According to DFT (PBEsol), tetragonal MgCu2SiS4 (space group I-42m, #121) (+2.25% isotropic strain within the (001) plane) has a strain energy Es of 5.354 meV/atom and an average in-plane normal stress (+ tensile, − compressive) of 2.068 GPa. According to DFT-LDA, Fr2K2OBrCl (space group I4mm) has a maximum phonon frequency at Γ (simulation cell) of 279.9 1/cm and a ΔE_mix vs. I4/mmm Fr2K2OBr2 and I4/mmm Fr2K2OCl2 of 1.641 meV/atom. At the r2SCAN meta-GGA level, monoclinic TeO2 (space group C2, #5) (-1.5% isotropic strain within the (100) plane) shows a lowest ω_opt(Γ) (< 0 if imaginary) of 108.3 1/cm, a mean clamped-ion dielectric constant of 4.506 and a mean long-wavelength refractive index of 2.123. Experimentally, unstrained TeO2 (P41212) has a refractive index of 2.27 (at 633 nm). Experimentally, unstrained TeO2 (alpha, tetragonal paratellurite, P41212) has an electronic permittivity of 5.38 (single crystal, along c, 300 K, FT-IR reflectance). At the r2SCAN meta-GGA level, rhombohedral Bi2Se3 (space group R-3c, #167) (at the lattice parameters of Bi2S3) (remark: doubtful) shows a total (electronic + ionic) dielectric constant of 42.7. Experimentally, unstrained Bi2Se3 (rhombohedral layered (tetradymite type), R-3m) has a static permittivity of 100 (single crystal, in the basal plane, 300 K, far-infrared reflectivity).